1. zinc-blende GaP (space group F-43m), +1.2% biaxial strain in the (001) plane: GFN1-xTB (tight binding) volume per atom 23 A^3/atom; vs experiment: unstrained GaP (F-43m): volume = 20.24 Å³/atom (diffraction)
2. RbLuF4 (space group R-3m): DFT (PBE) volume per atom 17 A^3/atom
3. rhombohedral AlGa2InO6 (space group #146), (0001) plane strained biaxially by +2%: SevenNet-0 (machine-learned potential) volume per atom 11 A^3/atom
4. YScN2 (space group P4/mmm): LAK volume per atom 13 A^3/atom
5. tetragonal Hf2InCsO6 (space group #123), at 3 GPa: DFT (PBE) volume per atom 14 A^3/atom
6. orthorhombic In2ScY3N6 (space group #47), (001) plane strained biaxially by +2%: DFT (PBEsol) volume per atom 14 A^3/atom
7. FeTi2S4 (space group C2/m), +2% biaxial strain in the (001) plane: DFT-LDA volume per atom 15 A^3/atom
8. orthorhombic AgNi (space group #65): DFT (PBE) volume per atom 15 A^3/atom